Calculated properties

Task: estimate the HSE result for silver bromide (P6_3mc) (at 3 gigapascals).
Answer: calculated band gap 2.14 eV
As measured, AgBr (Fm-3m) at ambient pressure has a band gap of 2.69 eV (single crystal, indirect).

Q: What does optB86b-vdW give for IrGe4 (P3121) (+2% uniaxial strain along [11-20])?
A: The calculated band gap is 0.00 eV.

Q: What does MS1 give for Mg2GaZr (I4/mmm)?
A: The calculated band gap is 0.00 eV.

Task: estimate the HSE result for FeHg2SeTe2 (C2/m).
Answer: calculated band gap 0.00 eV

Task: estimate the HISS result for bismuth sodium titanate (C2/m).
Answer: calculated band gap 4.56 eV
When Bi0.5Na0.5TiO3 (rhombohedral perovskite, R3c) is measured, the band gap is 3.07 eV (powder, UV-vis absorption).

Task: estimate the HSE result for ZrSn2SSe5 (P3m1).
Answer: calculated band gap 1.25 eV

Task: estimate the HSE result for GaIn3Zn2Mg12 (P-6) (+3% biaxial strain parallel to (10-10), zero out-of-plane strain).
Answer: calculated band gap 0.00 eV

Task: estimate the CAM-B3LYP result for CuAs2O6 (P-1) (uniaxial strain ∥ [010]: -1.6%).
Answer: calculated band gap 7.15 eV

Q: What does PBEsol+DMFT give for AuFeCaSi2 (I-4m2) (remark: not the ground state)?
A: The calculated band gap is 0.00 eV.

Task: estimate the TM result for InGa2P2As (Pmm2).
Answer: calculated band gap 0.93 eV

Q: What does CAM-B3LYP give for SnIn2CdAs3P (Cm) (Cm ordering, 67% unlike pairs)?
A: The calculated band gap is 2.83 eV.

Q: What does GW (G0W0 from PBE) give for AgSbS2 (Pnma)?
A: The calculated band gap is 1.90 eV.
Experimentally, AgSbS2 (phase not stated) has a band gap of 1.72 eV.

Q: What does r²SCAN give for gamma′-Co3Ta (strained +0.75% in shear between [001] and [110])?
A: The calculated band gap is 0.00 eV.

Task: estimate the GW (G0W0 from PBEsol) result for SnZrBa2O6 (P4/mmm).
Answer: calculated band gap 5.17 eV
In the lab, BaZr0.5Sn0.5O3 (alloy, Pm-3m) shows a band gap of 4.2 eV (UV-vis diffuse reflectance at room temperature).

Q: What does N12 give for Ti2Ta3V3 (Immm)?
A: The calculated band gap is 0.00 eV.

Task: estimate the BLYP result for Ga2Co2Ge (P-3m1) (under biaxial strain of +2% in the (0001) plane).
Answer: calculated band gap 0.00 eV

Task: estimate the GW (G0W0 from r2SCAN) result for Cs2Hg2S3 (C2/m).
Answer: calculated band gap 1.70 eV

Task: estimate the HSE result for Ga2In3As3Sb2 (Imm2).
Answer: calculated band gap 0.20 eV

Q: What does HSE give for chalcopyrite copper aluminum ditelluride (uniaxial strain ∥ [100]: +1.6%)?
A: The calculated band gap is 2.17 eV.
Experimentally, unstrained CuAlTe2 (I-42d) has a band gap of 2.06 eV.

Task: estimate the r²SCAN result for Hf2Zr3N4 (P-3m1) (+1.5% biaxial strain in the (0001) plane).
Answer: calculated band gap 0.00 eV

Task: estimate the optPBE-vdW result for In3Rh2 (P-3m1).
Answer: calculated band gap 0.00 eV

Task: estimate the GLLB-SC result for silica (Cc) (strained +4.5% in shear between [010] and [001]).
Answer: calculated band gap 10.08 eV
When unstrained SiO2 (quartz, P3121) is measured, the band gap is 9.0 eV (approximate).

Q: What does GGA-PBEsol give for tantalum(V) nitride (Cmcm) (strained +2.25% in shear between [001] and [010])?
A: The calculated band gap is 1.14 eV.

Q: What does DFT-LDA give for Pd3FeB4 (Pmm2) (parallel spin alignment)?
A: The calculated band gap is 0.00 eV.

Q: What does HSE give for Pb4CdS4Se (R3m) (uniaxial [11-20] strain of +2.25%, laterally clamped)?
A: The calculated band gap is 1.08 eV.

Q: What does LDA+U give for Li2SnF6 (P-31m) (on the lattice of Li2PbF6)?
A: The calculated band gap is 5.34 eV.

Task: estimate the HSE result for Ir3Pd3Ta2Mg4 (P4/mmm).
Answer: calculated band gap 0.00 eV

Task: estimate the BEEF-vdW result for CaGe2P2 (R-3m) (same cell size and shape as SrGe2P2).
Answer: calculated band gap 0.00 eV

Task: estimate the PBEsol0 result for La4Mg4N4SO3 (Cm) (under biaxial strain of +1.5% in the (001) plane).
Answer: calculated band gap 2.45 eV

Task: estimate the MS1 result for SrBiO3 (P21/c) (+0.75% shear strain between [100] and [010]).
Answer: calculated band gap 0.64 eV

Q: What does HSE give for NbBi2RbSe6 (C2/m)?
A: The calculated band gap is 0.65 eV.

Task: estimate the GFN1-xTB (tight binding) result for zinc-blende Si0.5Ge0.5 (F-43m) (uniaxial strain ∥ [001]: +1%).
Answer: calculated band gap 0.31 eV
Measurements on Si0.5Ge0.5 (alloy, amorphous) find an optical gap of 1.45 eV (film, hydrogenated a-Si,Ge:H, about 50 at.% Ge, glow discharge, Tauc plot).